Computed values

[DFT-r2SCAN] wurtzite Al0.75Sc0.25N doped with Zr (6.25% of cation sites), charge-compensated by cation vacancies (2.08% of cation sites), (0001) film, ε_xx = ε_yy = +3%, single SQS cell (Al32Sc12Zr3N48) (remark: not checked against measurements): a = 3.377 Å, unit-cell dimension along the c axis = 4.761 Å
[r2SCAN+rVV10] Mg-substituted perovskite BaTiO3 (1 Mg on Ba sites per 8 formula units), relaxed to zero stress, P4mm symmetry, referred to the pseudocubic cell with a ≤ b ≤ c (remark: not checked against measurements): lattice constant a = 3.938 Å, length of lattice vector b = 3.938 Å, length of lattice vector c = 4.137 Å, cell volume per formula unit = 64.15 Å³, average M–X–M angle between connected octahedra = 171.2 deg
[DFT-PBEsol] 1T-cobalt ditelluride (remark: without dispersion, so weakly bound layers or chains may lie too far apart): lattice constant a = 3.732 Å, length of lattice vector c = 5.374 Å [experiment: a = 3.792, c = 5.414 Å (CdI2 type, nominal composition)]
[DFT-PBEsol] layered hexagonal (held flat) AlN with Zn on 4.17% of the cation sites and Zr on 4.17% of the cation sites, stress-free, one quasi-random Al44Zn2Zr2N48 cell (remark: not checked against measurements): a = 3.326 Å, unit-cell dimension along the c axis = 4.197 Å
[DFT (LDA)] wurtzite Al0.67Sc0.33N with Zn on 8.33% of the cation sites and Hf on 8.33% of the cation sites, stress-free, one quasi-random Al24Sc16Hf4Zn4N48 cell (remark: not checked against measurements): a = 3.334 Å, unit-cell dimension along the c axis = 4.799 Å
[DFT (LDA)] wurtzite GaN with Fe on 25% of the cation sites, stress-free, one quasi-random Ga36Fe12N48 cell (remark: not checked against measurements; an electronic state is unsure): a = 3.144 Å, unit-cell dimension along the c axis = 5.128 Å
[r2SCAN+rVV10] Pb-doped rutile TiO2 with 1 Pb replacing Ti and 2 interstitial H per 8 formula units, space group Cm, lowest-energy configuration sampled, fully relaxed at zero pressure, a ≤ b in the parent rutile frame (remark: not checked against measurements): lattice constant a = 4.818 Å, length of lattice vector b = 5.053 Å, length of lattice vector c = 3.004 Å, cell volume per formula unit = 36.13 Å³, maximum lattice angle deviation from 90° = 8.9 deg
[DFT-PBEsol] zb-Al0.67Sc0.33N:Y with Y on 2.08% of cation sites, unstressed, disorder represented by a single Al31Sc16YN48 quasirandom cell (remark: not checked against measurements): a = 4.550 Å
[DFT (LDA)] zinc-blende-type AlN alloyed with Ca and Zr at cation fractions of 16.7% and 16.7%, respectively, unstressed, disorder represented by a single Al32Ca8Zr8N48 quasirandom cell (remark: not checked against measurements): a = 4.568 Å
[DFT-PBEsol] In-substituted AlN in the layered hexagonal phase, kept flat, with In at 16.7% cation-site occupancy, film constrained in plane to the (0001) net of the wurtzite phase, equibiaxial strain -2%, alloy modeled by one Al40In8N48 SQS (remark: not checked against measurements): a = 3.115 Å, unit-cell dimension along the c axis = 4.893 Å
[r2SCAN+rVV10] polar orthorhombic (Pca21) HfO2 with Mg on 3.12% of the cation sites and compensating vacancies on 1.56% of the O sites, (111) film at +2% biaxial strain, one quasi-random Hf31MgO63 cell (remark: not checked against measurements): a = 5.274 Å, unit-cell dimension along the b axis = 5.060 Å, unit-cell dimension along the c axis = 5.083 Å
[DFT (LDA)] Ruddlesden-Popper-type Sr3Ti2O7 in which Sr is partly replaced by La and Na (2 and 2, respectively, per 2 formula units), lowest arrangement found, stress-free, space group Cc, the ideal Ruddlesden-Popper cell's axes a ≤ b (remark: not checked against measurements): lattice constant a = 3.790 Å, length of lattice vector b = 3.790 Å, length of lattice vector c = 20.302 Å, cell volume per formula unit = 145.81 Å³, average M–X–M angle between connected octahedra = 160.8 deg, maximum lattice angle deviation from 90° = 0.2 deg
[DFT-PBEsol] wurtzite AlN with Zn on 8.33% of the cation sites and Ta on 4.17% of the cation sites, stress-free, one quasi-random Al42Zn4Ta2N48 cell (remark: not checked against measurements): a = 3.139 Å, unit-cell dimension along the c axis = 5.017 Å
[DFT (LDA)] ZrO2:(La,F) in the polar Pca2₁ phase, 12.5% cation-site La and 6.25% anion-site F, unstressed, disorder represented by a single Zr28La4O60F4 quasirandom cell (remark: not checked against measurements): a = 5.277 Å, unit-cell dimension along the b axis = 5.091 Å, unit-cell dimension along the c axis = 5.139 Å
[r2SCAN+rVV10] wurtzite AlN doped with B (16.7% of all cation sites), with the dopants filling adjacent c-planes in sequence, unstrained Al40B8N48 supercell (remark: not checked against measurements): a = 3.077 Å, unit-cell dimension along the c axis = 4.820 Å
[DFT-PBEsol] γ2′-AuCd, c > a > b: lattice constant a = 4.772 Å, length of lattice vector b = 3.093 Å, length of lattice vector c = 4.930 Å [experiment: a = 4.766, b = 3.151, c = 4.859 Å (on the paper's own axes)]
[r2SCAN+rVV10] rutile (TiO2)_16 cell with Ga occupying 3 of the Ti sites and 1 of the interstitial sites, stress-free P1 cell, most stable atomic arrangement found, axes from the ideal rutile unit cell (a ≤ b) (remark: not checked against measurements; the rutile cell can't hold a distortion that may lower it): lattice constant a = 4.598 Å, length of lattice vector b = 4.696 Å, length of lattice vector c = 2.941 Å, cell volume per formula unit = 31.75 Å³, maximum lattice angle deviation from 90° = 0.8 deg
[r2SCAN+rVV10] Y-substituted GaN in the layered hexagonal phase, kept flat, with Y at 16.7% cation-site occupancy, film constrained in plane to the (0001) net of the wurtzite phase, equibiaxial strain +1%, alloy modeled by one Ga40Y8N48 SQS (remark: not checked against measurements): a = 3.317 Å, unit-cell dimension along the c axis = 5.013 Å
[r2SCAN+rVV10] polar Pca2₁ phase of ZrO2 with 18.8 cat.% Ti, unstressed, disorder represented by a single Zr26Ti6O64 quasirandom cell (remark: not checked against measurements): a = 5.267 Å, unit-cell dimension along the b axis = 4.998 Å, unit-cell dimension along the c axis = 5.042 Å
[r2SCAN+rVV10] wurtzite ZnO with 25% Cd on the cation sublattice, unstressed, disorder represented by a single Zn36Cd12O48 quasirandom cell (remark: not checked against measurements): a = 3.319 Å, unit-cell dimension along the c axis = 5.303 Å
[r2SCAN+rVV10] layered hexagonal (held flat) GaN with Zr on 18.8% of the cation sites and compensating vacancies on 6.25% of the cation sites, stress-free, one quasi-random Ga36Zr9N48 cell (remark: not checked against measurements): a = 3.375 Å, unit-cell dimension along the c axis = 4.736 Å
[r2SCAN+rVV10] Zr-substituted perovskite BaTiO3 (2 Zr on Ti sites per 8 formula units), single SQS, zero stress, space group Cm, pseudocubic a ≤ b ≤ c (remark: not checked against measurements): lattice constant a = 4.035 Å, length of lattice vector b = 4.035 Å, length of lattice vector c = 4.120 Å, cell volume per formula unit = 67.07 Å³, average M–X–M angle between connected octahedra = 172.7 deg, maximum lattice angle deviation from 90° = 0.2 deg
[DFT-HSE06] polar orthorhombic Hf0.5Zr0.5O2 (space group 29) with cation-site Mn at 9.38% and compensating O vacancies on 4.69% of the O sublattice, unstressed, disorder represented by a single Zr15Hf14Mn3O61 quasirandom cell (remark: not checked against measurements): a = 5.221 Å, unit-cell dimension along the b axis = 5.057 Å, unit-cell dimension along the c axis = 5.088 Å
[r2SCAN+rVV10] polar orthorhombic HfO2 (space group 29) with cation-site Sm at 12.5% and compensating O vacancies on 3.12% of the O sublattice, unstressed, disorder represented by a single Hf28Sm4O62 quasirandom cell (remark: not checked against measurements): a = 5.264 Å, unit-cell dimension along the b axis = 5.071 Å, unit-cell dimension along the c axis = 5.127 Å